Formula; Symmetry; Case; lab value; Functional; Volume [Å³ per atom]
tetragonal La2ScAlO6; #123; -; -; r2SCAN; 12.1
orthorhombic TiF2Br2; #65; -; -; LDA; 22.8
monoclinic ordered MoSe0.75Te1.25; #6; biaxially strained by -2% in the (001) plane; -; PBE+D3(BJ); 22.5
cubic ordered SnSe0.75S0.25; #221; -; -; PBE; 27.0
orthorhombic GaAlNP; #25; biaxially strained by +0.5% in the (010) plane; -; PBE; 15.6
trigonal CuPd2AuSn2; #164; -; -; PET-OMat-S (machine-learned potential); 17.6
monoclinic W2MoCrN4; #8; biaxially strained by +0.75% in the (100) plane; -; PET-OMat-S (machine-learned potential); 9.8
hcp Ru; P63/mmc; -0.8% biaxial strain in the (10-10) plane; unstrained Ru (P63/mmc): volume 13.55 Å³/atom (diffraction); PBE; 13.6